vdW-DF2 predicts that orthorhombic MgZn₂O₃ (Imm2) has a calculated direct gap Eg,dir of 1.593 eV. When MgZn2O3 (alloy, P63mc) is measured, the band gap is 3.99 eV (film, optical transmission).
rSCAN gives trigonal Rb₂PtC₂ (P-3m1) (at the lattice parameters of Cs₂PtC₂) a calculated direct gap Eg,dir of 1.013 eV.
DFT (PBE) gives WMo2Se6 (P3m1) a calculated direct gap Eg,dir of 1.304 eV.
DFT-LDA gives 1T-SnS₂ (shear strain of +3% between the [11-20] and [1-100] directions) a calculated direct gap Eg,dir of 1.460 eV. Measurements on unstrained SnS2 (P-3m1) find a smallest direct gap of 2.88 eV (optical measurement).
WC gives Ga2AsCl (Pmn21) (-1% biaxial strain in the (001) plane) a calculated direct gap Eg,dir of 1.118 eV.
hybrid DFT (HSE06) predicts that GaAlAsSb (Pmm2) (on the lattice of GaAlPSb) has a calculated direct gap Eg,dir of 1.157 eV.
hybrid DFT (HSE06) gives Ru4GeSi3 (P21) (at 10 GPa) (remark: doubtful: the step to a band edge, which was taken from another method's bands, may not hold here) a calculated direct gap Eg,dir of 0.780 eV.
DFT (PBEsol) gives Ti2PtNiGe2 (P-4m2) a calculated direct gap Eg,dir of 0.649 eV.
DFT (PBEsol) predicts that InGa3AlP5 (R3m) has a calculated direct gap Eg,dir of 1.099 eV.
hybrid DFT (HSE06) gives monoclinic HfTiO₄ (P2₁) a calculated direct gap Eg,dir of 4.071 eV.
PBEsol+D3(BJ) gives orthorhombic Ga₃Al₃P₄As₂ (Pmm2) (+2% [010] uniaxial strain) a calculated direct gap Eg,dir of 1.217 eV.
r²SCANh gives MgCd2SSe2 (P-3m1) (on the lattice of MgPb2SSe2) a calculated direct gap Eg,dir of 1.270 eV.